How well do first-principles methods describe Ni2SiO4 (Pnma)?

Transverse speed of sound. Calculations give 4.06 km/s with r2SCAN+U. In the lab it is 4.049 km/s (olivine, 298 K, Hill average from measured single-crystal elastic constants, Brillouin scattering).

Formation energy. Calculations give -1.956 eV/atom with DFT-r2SCAN, -2.05 eV/atom with r2SCAN+U, -2.115 eV/atom with DFT-HSE06 and -2.035 eV/atom with r2SCAN+U+rVV10. Experiment gives -329.4 kcal/mol, or -2.041 eV/atom (formation enthalpy, 298 K, from 800-1100 C equilibria, heat capacity assumed equal to Fe2SiO4, CO/CO2 equilibrium) and -1397 kJ/mol, or -2.068 eV/atom (formation enthalpy, olivine, 298.15 K, combined solution calorimetry and phase equilibria).